Formula & Symmetry & Case & expt. & Functional & Remark & Result \\
\hline
Cd$_3$Hg$_3$SSe$_5$ & Cm & - & - & r²SCAN & doubtful: the gap is so narrow that the bands may be crossed or inverted & computed E$_g$ (direct) 0.143 eV \\
YCo$_2$Al$_2$ & I4/mmm & - & - & HSE06 & - & C$_{33}$ 190.5 GPa; C$_{44}$ 30.33 GPa; Poisson's ratio (Hill) 0.369; longitudinal wave velocity of the polycrystalline aggregate 5.603 km s⁻¹; transverse sound velocity v$_t$ of the polycrystalline aggregate 2.556 km s⁻¹; θ$_D$^el 342.6 K \\
Cu$_4$Sc$_4$Se$_7$S & Imm2 & - & - & r²SCAN & - & harmonic mean of the directional hole effective masses 1.212 m₀ \\
Sr2Al2Te5 & P-3m1 & on the lattice of Ca2Al2Te5 & - & HSE06+D3(BJ) & - & computed electronic band gap 1.1 eV \\
Mg$_2$Cd$_3$SeTe$_4$ & Cm & - & - & AM05 & - & effective mass of electrons 0.12 m₀ \\
ordered ZrSe$_{1.2}$Te$_{0.8}$ & P-3m1 & +0.5% biaxial strain in the (0001) plane & - & HSE12s+SOC & - & electronic DOS in a window of about ±0.4 eV centered on the Fermi energy 0.193 states/eV per atom \\
RhPd & I4$_1$/amd & - & - & MACE-MPA-0 (machine-learned potential) & - & cell volume per atom 15 Å³ per atom \\
HgZn$_2$Te$_3$ & Cm & Imm2 order & - & sX-LDA & - & computed electronic band gap 1.1 eV \\
PbGe$_3$ & I-42d & on the lattice of SnGe3 & - & r²SCAN & - & average nearest-neighbor distance 2.499 Å; average distance from the Pb site to its 4 nearest neighbors 2.680 Å \\
C$_{14}$H$_{14}$Cl$_2$N$_2$O$_4$Pt & C2/c & - & - & HSE06+D3 & - & computed electronic band gap 3.3 eV \\
Ga$_2$BP$_2$As & I-4m2 & on the lattice of Al2BP2As & - & r²SCAN & - & isotropic shear modulus μ (Hill approximation) 67.21 GPa; E$_{Hill}$ 163.3 GPa; C$_{11}$ 191.9 GPa; C$_{12}$ 29.75 GPa; C$_{13}$ 58.34 GPa \\
Sc$_5$In$_2$N$_7$ & C2/m & C2/m order with 38% unlike pairs & - & r²SCAN & - & a-axis length 10.63 Å; cell length b 3.232 Å; cell length c 9.682 Å; ρ$_{calc}$ 5.545 g cm⁻³; average nearest-neighbor distance 2.240 Å; interaxial angle β in the conventional cell 95.71 degrees \\
RhPt3 & Pm-3m & +2.4% biaxial strain in the (001) plane, other dimensions held & - & r²SCAN & - & average nearest-neighbor distance 2.795 Å; smallest first-neighbour distance of platinum 2.795 Å; first-shell Pt bond distance (max.) 2.828 Å \\
YRu$_2$Li$_3$ & P6/mmm & - & - & GGA-PBEsol & - & E$_f$ 0.2 eV/atom \\
AlB2-type ZrB$_2$ & - & -2% uniaxial strain along [1-100] & unstrained ZrB2 (P6/mmm): volume 10.18 Å³/atom (diffraction) & GGA-PBEsol & - & cell volume per atom 10 Å³ per atom \\
Ta$_4$Co$_3$Ni & Amm2 & - & - & r²SCAN & - & computed electronic band gap 0.0 eV \\